- Au2Nb2C (P-3m1, #164): DFT-r2SCAN mean atomic volume 15.7 Å³/atom
- V2Ni2AgNaO8 (P2_1/m, #11): r2SCAN+rVV10 mean atomic volume 11.3 Å³/atom
- Al7Au24La16I (Cm, #8): DFT-r2SCAN mean atomic volume 24.4 Å³/atom
- ErSi (Cmcm): DFT-r2SCAN mean atomic volume 20.8 Å³/atom; vs lab value: volume 20.52 Å³/atom (diffraction)
- Pt4Ir2W5V (I-4m2, #119): DFT-r2SCAN mean atomic volume 14.9 Å³/atom
- BeSiN2 (I-42d): DFT-r2SCAN mean atomic volume 8.6 Å³/atom; vs lab value: BeSiN2 (Pna21): volume 8.36 Å³/atom (diffraction)
- ullmannite-type IrSbSe (P2_13, #198): r2SCAN+rVV10 mean atomic volume 19.9 Å³/atom
- Cs3IrSn12 (Fm-3): r2SCAN+rVV10 mean atomic volume 39.1 Å³/atom
- PaCsS3 (Pm-3m, #221): r2SCAN+rVV10 mean atomic volume 29.2 Å³/atom
- Cu2ReCl6 (P21/c): r2SCAN+rVV10 mean atomic volume 21.3 Å³/atom
- GdVSb17As5S36 (P1): r2SCAN+rVV10 mean atomic volume 23.9 Å³/atom
- Al2TlRh3 (P4/mmm, #123): DFT-PBEsol mean atomic volume 14.6 Å³/atom
- Hf2MgSrS6 (C2/m, #12): DFT-r2SCAN mean atomic volume 25.0 Å³/atom
- BC2N (Cm): r2SCAN+rVV10 mean atomic volume 8.8 Å³/atom
- WMgN2 (P-6m2, #187), spin-paired calculation: DFT-r2SCAN mean atomic volume 9.8 Å³/atom
- Hf5BN4 (I4/m, #87): DFT-r2SCAN mean atomic volume 12.0 Å³/atom